## Al4PSbAs2 [I-4], +2.4% biaxial strain in the (001) plane, other dimensions held
DFT-PBEsol results
remark: doubtful
static relative permittivity: 13

## Al2 Hf1 O6 Sr1 [P4/mmm]
DFT-PBE results
directionally averaged hole effective mass (harmonic mean): 0.848 m_0

## δ-dinickel silicide
r2SCAN+rVV10 results
mean density of states in a window of roughly ±0.4 eV centred on E$_{F}$: 0.400 states/eV per atom

## Pb2SSe [P4mm]
DFT (LDA) results
Voigt–Reuss–Hill shear modulus: 28.48 GPa
aggregate Young's modulus Y (VRH): 72.82 GPa
ν (Hill average): 0.278

## 2H delafossite copper aluminum oxide
DFT-PBEsol results
remark: without LO-TO splitting
highest phonon wavenumber at q = 0 (without LO–TO splitting): 835 1/cm
measured: CuAlO2 (delafossite, R-3m): highest zone-centre phonon 767 cm⁻¹ (powder, Raman spectroscopy)

## As1 Ce2 O2 [I4/mmm]
SevenNet-0 (machine-learned potential) results
bulk modulus B: 82 GPa

## ErSb [Fm-3m], on the lattice of ErAs
WC results
maximum local spin moment: 2.594 Bohr magnetons
measured: unstrained ErSb (NaCl type): ordered moment 7 μB (for Er, low temperature, neutron diffraction)

## WMoS3Se [Cm]
GFN1-xTB (tight binding) results
remark: doubtful: it relaxed to a cell whose proportions differ from the given one's by over 8%
theoretical band gap E$_{g}$: 1.4 eV